Computed values

At the PBEsol level, CuAu-I ordered InGaAs2 shows a density ρ of 5.468 g cm⁻³, an average nearest-neighbor distance of 2.513 Å, a unit cell dimension a of 4.146 Å, a c lattice constant of 5.906 Å and a mean distance between the arsenic site and the 4 closest atoms of 2.547 Å.
At the GFN1-xTB (tight binding) level, In2PAs (Cm) ([100] axis strained uniaxially by -1%) shows a cell volume per atom of 27.2 Å³/atom.
According to PBE, wurtzite MgTe ([0001] axis strained uniaxially by +1.6%) has a cell volume per atom of 34.7 Å³/atom. Experimentally, unstrained MgTe (P63mc) has a volume of 33.00 Å³/atom (diffraction).
According to rev-vdW-DF2, Sn2Ge2SeTe3 (Pm) ([100] axis strained uniaxially by -2.25%) has a longest Se bond length in the first coordination shell of 2.846 Å and a mean transverse normal strain of 0.746 %.
At the MACE-MPA-0 (machine-learned potential) level, IrAl (P3m1) (-2% biaxial strain in the (0001) plane) shows a ΔE vs. the undeformed cell of 12.72 meV per atom and a ⟨σ_∥⟩ (tension positive) of -7.369 GPa.
According to bond-order (force field), CdZnTe2 (cadmium zinc telluride) (P3m1) (-0.8% isotropic strain within the (0001) plane) has a ΔE vs. the undeformed cell of 0.301 meV per atom and a ⟨σ_∥⟩ (tension positive) of -0.411 GPa.
According to PBEsol, InGa2Al3P6 (indium gallium aluminum phosphide) (Pm) has a computed smallest direct gap of 1.431 eV.
According to mBJ, CdZnS2 (cadmium zinc sulfide) (P3m1) (-2.4% isotropic strain within the (10-10) plane) has a computed smallest direct gap of 2.621 eV.
At the LDA level, a sheet of SbNbC2 (-2.4% in-plane uniaxial strain perpendicular to the shortest lattice vector) shows a computed E_gap of 0.68 eV.
According to r2SCAN+rVV10, MoNbCo6 (P4/mmm) has a density of states N(E) averaged over approximately E_F ± 0.2 eV of 0.887 states/eV per atom.
According to SevenNet-l3i5 (machine-learned potential), Mn2Ni4ZnSi (R-3m) has a shear modulus (VRH average) of 35.29 GPa, a Young's modulus E in the Hill approximation of 97.96 GPa, an elastic modulus C11 of 239.0 GPa, an elastic modulus C12 of 107.2 GPa, an elastic modulus C13 of 92.27 GPa and an elastic modulus C33 of 251.8 GPa.
At the Buckingham (force field) level, TiO2 (titanium oxide) (P3_121) ((0001)-plane biaxial strain: +2%, cell clamped out of plane) shows a ΔE vs. the undeformed cell of 7.937 meV per atom and a ⟨σ_∥⟩ (tension positive) of 2.886 GPa.
According to r2SCAN, AgGaOTe (R3m) (at 2 GPa) has a density of states N(E) averaged over approximately E_F ± 0.2 eV of 0.311 states/eV per atom.
According to PBEsol, MgTiCo6C2 (magnesium titanium cobalt carbide) (P4/mmm) ([100] axis strained uniaxially by -2%) has a c lattice constant of 7.497 Å, a density ρ of 7.354 g cm⁻³, an average nearest-neighbor distance of 1.991 Å, a smallest first-neighbour distance of titanium of 2.529 Å, a longest Ti bond length in the first coordination shell of 2.603 Å and a mean transverse normal strain of 0.491 %.
At the PBE level, Sc2GaN3 (scandium gallium nitride) (Immm) shows a computed smallest direct gap of 1.724 eV.
At the PBEsol level, InGaSb2 (Cm) (+1.2% biaxial strain in the (100) plane) shows a ΔE vs. the undeformed cell of 2.574 meV per atom and a ⟨σ_∥⟩ (tension positive) of 1.130 GPa.
At the PBE level, Ti3NbAl2C2 (titanium niobium aluminum carbide) (P-3m1) (P-3m1 ordering, 17% unlike pairs) shows a density of states N(E) averaged over approximately E_F ± 0.4 eV of 0.364 states/eV per atom.
At the r2SCAN level, Rb2TaNbO6 (rubidium tantalum niobium oxide) (Pmm2) (under 5 GPa pressure) shows a unit cell dimension a of 3.992 Å, a b lattice parameter of 5.702 Å, a c lattice constant of 5.713 Å, a density ρ of 6.904 g cm⁻³, an average nearest-neighbor distance of 2.103 Å and a smallest first-neighbour distance of niobium of 1.904 Å.
At the PBEsol level, a sheet of ScBCO (remark: doubtful) shows a CBM depth below vacuum of 4.29 eV.
At the rev-vdW-DF2 level, HgZnS2 (P-3m1) (remark: without LO-TO splitting) shows a highest-frequency Γ mode without LO–TO splitting of 249 1/cm.
According to LDA, SnGeO2 (Cm) has a cell volume per atom of 15.1 Å³/atom.
According to LDA, K2Sn2AsSb (P3m1) (uniaxial [1-100] strain of +2%, laterally clamped) (remark: doubtful: the gap is so narrow that the bands may be inverted) has a hole effective mass (harmonic mean over directions) of 0.316 mₑ.
At the PBE level, BaHF (F-43m) (remark: doubtful) shows a lowest optical phonon frequency at Γ (imaginary shown as negative) of 177.2 1/cm.
At the r2SCAN level, antifluorite Mg2Sn (Fm-3m) shows a melting temperature of 1161 K. In the lab, Mg2Sn (Fm-3m) shows a melting point of 783 °C (complex cubic).